formula  symmetry  measured  method  remark  calculated band gap E$_{g}$ [eV]
Hf$_{2}$IrPtSnBi  Pmm2  -  HSE06  -  1.04
PmCu$_{2}$BS$_{4}$  P3$_{1}$21  -  HSE06  4f levels left out  2.01
TlBiHfTiO$_{6}$  R3m  -  HSE06  -  3.06
Mg$_{2}$BeN$_{2}$  I4/mmm  -  evGW0  -  3.69
PaBO$_{4}$  I4$_{1}$/amd  -  HSE06  -  4.27
Tl$_{4}$Si$_{2}$Te$_{5}$Se  C2  -  HSE06  -  1.00
InAlTe$_{2}$  I4/mcm  -  r2SCAN+rVV10  -  0.05
ZnGeSe3  C222  -  r2SCAN+rVV10  -  1.14
Al$_{2}$CTe  I-42d  -  HSE06  -  1.40
Mg3BeS4  P-43m  -  DD-r2SCANH  -  5.64
Ca$_{5}$Mg$_{12}$Al$_{12}$  I-43m  -  r²SCAN  -  0.00
Li3Be3As2P  Cmme  -  HSE06  -  1.58
Cd$_{8}$Te$_{7}$Se  F-43m  -  DD-r2SCANH with spin-orbit coupling  -  1.41
samarium(III) telluride  Pnma  band gap = 0.7 eV  HSE06+D3  4f levels left out  0.20
Li$_{2}$Ca$_{8}$O$_{9}$  R-3m  -  an optimally tuned hybrid  -  6.56
Cu$_{2}$AuPSe$_{4}$  I-42m  -  HSE06  -  0.74
Ca$_{2}$Be$_{3}$N$_{3}$F  Cmce  -  HSE06  -  3.76
La$_{5}$Bi$_{3}$Al$_{8}$O$_{24}$  R3  -  HSE06  -  4.86
Cu$_{3}$TaTe$_{2}$Se$_{2}$  F-43m  -  HSE06  -  2.09
MnGe$_{3}$O$_{8}$  Immm  -  HSE06  -  2.50
V$_{4}$S$_{7}$  P2$_{1}$/m  -  r²SCAN  -  0.00
Ir$_{2}$AlSb$_{3}$Te$_{2}$  Pc  -  r²SCAN  -  0.47
Sc$_{3}$ON  R-3  -  r²SCAN  -  0.00
ZnNi$_{3}$O$_{7}$  R-3  -  r2SCAN+U  -  1.45